| compound | system | functional | cell volume per atom [A^3/atom] | observed |
|---|---|---|---|---|
| t-tellurium | under 4 GPa | LDA | 28.8 | Te (P3121) at ambient pressure: volume 33.94 Å³/atom (diffraction) |